LDA gives MgO₃Zn₂ (Cm) (Cm atomic arrangement with 44% mixed pairs) a lattice constant a of 11.63 Å, a lattice constant b of 3.218 Å, a lattice constant c of 7.555 Å, a density of 4.928 g/cm³, a mean distance to the nearest neighbour of 1.944 Å and a β of the conventional cell of 104.4 °.
PBE+D3(BJ) predicts that InNPSb (P3m1) (+2% biaxial strain parallel to (0001)) has a lattice constant a of 3.696 Å, a lattice constant c of 7.825 Å, a density of 5.052 g/cm³, a mean distance to the nearest neighbour of 2.366 Å, a shortest distance from P to its first shell of neighbours of 2.582 Å and a longest distance from P to its first shell of neighbours of 2.582 Å.
rev-vdW-DF2 predicts that Ga₂GeTe₄ (R3m) (-0.8% biaxial strain parallel to (0001)) has a lattice constant a of 4.042 Å, a lattice constant c of 39.90 Å, a density of 6.377 g/cm³, a mean distance to the nearest neighbour of 2.791 Å, a shortest distance from Ga to its first shell of neighbours of 2.729 Å and a longest distance from Ga to its first shell of neighbours of 3.039 Å.
r²SCAN predicts that Mg3CdZn4O8 (Pm) (+1.2% biaxial strain in the (001) plane) has a lattice constant a of 5.301 Å, a lattice constant b of 6.701 Å, a lattice constant c of 5.613 Å, a density of 4.788 g/cm³, a mean distance to the nearest neighbour of 1.983 Å and a shortest distance from Cd to its first shell of neighbours of 2.169 Å.
PBE gives CdMgSTe (P3m1) (+1% biaxial strain parallel to (0001)) a lattice constant a of 4.427 Å, a lattice constant c of 7.069 Å, a density of 4.102 g/cm³, a mean distance to the nearest neighbour of 2.582 Å, a shortest distance from S to its first shell of neighbours of 2.453 Å and a longest distance from S to its first shell of neighbours of 2.655 Å.
rev-vdW-DF2 gives MoSSeTe₂W (P3m1) (+0.8% strain applied along the [11-20] axis) a lattice constant a of 3.385 Å, a lattice constant c of 13.29 Å, a density of 8.092 g/cm³, a mean distance to the nearest neighbour of 2.572 Å, a shortest distance from Mo to its first shell of neighbours of 2.440 Å and a longest distance from Mo to its first shell of neighbours of 2.730 Å.
PBEsol gives Br₆CrRb₃ (I4/mmm) (at 4 GPa) a lattice constant a of 7.635 Å, a lattice constant c of 11.30 Å, a density of 3.971 g/cm³, a mean distance to the nearest neighbour of 2.637 Å, a shortest distance from Rb to its first shell of neighbours of 3.115 Å and a longest distance from Rb to its first shell of neighbours of 3.178 Å.
PBE predicts that B₂CrIrV (Cmcm) has a lattice constant a of 2.944 Å, a lattice constant b of 10.11 Å and a lattice constant c of 13.48 Å.
PBE gives Ni4As3Bi (Pmm2) (-0.5% uniaxial strain along [100]) a lattice constant a of 3.739 Å, a lattice constant b of 5.139 Å, a lattice constant c of 6.632 Å, a density of 8.713 g/cm³, a mean distance to the nearest neighbour of 2.459 Å and a shortest distance from As to its first shell of neighbours of 2.400 Å.
PBE predicts that Ruddlesden-Popper O₄SnSr₂ (I4/mmm) (+1.5% biaxial strain parallel to (001)) has a lattice constant a of 4.181 Å, a lattice constant c of 12.54 Å, a density of 5.423 g/cm³, a mean distance to the nearest neighbour of 2.165 Å, a shortest distance from O to its first shell of neighbours of 2.068 Å and a longest distance from O to its first shell of neighbours of 2.091 Å. In the lab, unstrained O4SnSr2 (K2NiF4 type, I4/mmm) shows a = 4.052, c = 12.58 Å.
r²SCAN gives Cu₃Ni₂ (C2/m) (-2% strain applied along the [100] axis) a lattice constant a of 8.123 Å, a lattice constant b of 2.497 Å, a lattice constant c of 6.114 Å, a density of 9.386 g/cm³, a mean distance to the nearest neighbour of 2.438 Å and a shortest distance from Ni to its first shell of neighbours of 2.442 Å.
PBEsol predicts that MoCo2B4 (Immm) (+3% biaxial strain in the (010) plane) has a lattice constant a of 3.097 Å, a lattice constant b of 2.969 Å, a lattice constant c of 12.73 Å, a density of 7.291 g/cm³, a mean distance to the nearest neighbour of 1.969 Å and a shortest distance from B to its first shell of neighbours of 1.836 Å. In experiments on MoCo2B4 (Immm), a = 3.013, b = 3.072, c = 12.524 Å (single crystal, 293 K, single-crystal X-ray diffraction, on the paper's own axes).
PBEsol predicts that Al₁₂MoNbTi₂ (Pmmm) (-1.5% biaxial strain parallel to (100)) has a lattice constant a of 3.839 Å, a lattice constant b of 7.488 Å, a lattice constant c of 8.385 Å, a density of 4.190 g/cm³, a mean distance to the nearest neighbour of 2.677 Å and a shortest distance from Ti to its first shell of neighbours of 2.676 Å.
PBE predicts that Co2Ni2Cu4Al7 (P3m1) has a lattice constant a of 4.051 Å, a lattice constant c of 15.00 Å, a density of 5.284 g/cm³, a mean distance to the nearest neighbour of 2.439 Å, a shortest distance from Al to its first shell of neighbours of 2.392 Å and a longest distance from Al to its first shell of neighbours of 2.973 Å.
r²SCAN gives Ge₃LaRh (I4mm) (+2.4% biaxial strain parallel to (110)) a lattice constant a of 4.452 Å, a lattice constant c of 10.32 Å, a density of 7.470 g/cm³, a mean distance to the nearest neighbour of 2.596 Å, a shortest distance from Ge to its first shell of neighbours of 2.442 Å and a longest distance from Ge to its first shell of neighbours of 2.782 Å. Measurements on unstrained Ge3LaRh (I4mm) find a = 4.423 Å (single crystal, 300 K, single-crystal X-ray diffraction).
r²SCAN predicts that As₅In₆P (P3m1) (-2.4% biaxial strain parallel to (0001)) has a lattice constant a of 4.193 Å, a lattice constant c of 21.34 Å, a density of 5.594 g/cm³, a mean distance to the nearest neighbour of 2.591 Å, a shortest distance from P to its first shell of neighbours of 2.556 Å and a longest distance from P to its first shell of neighbours of 2.563 Å.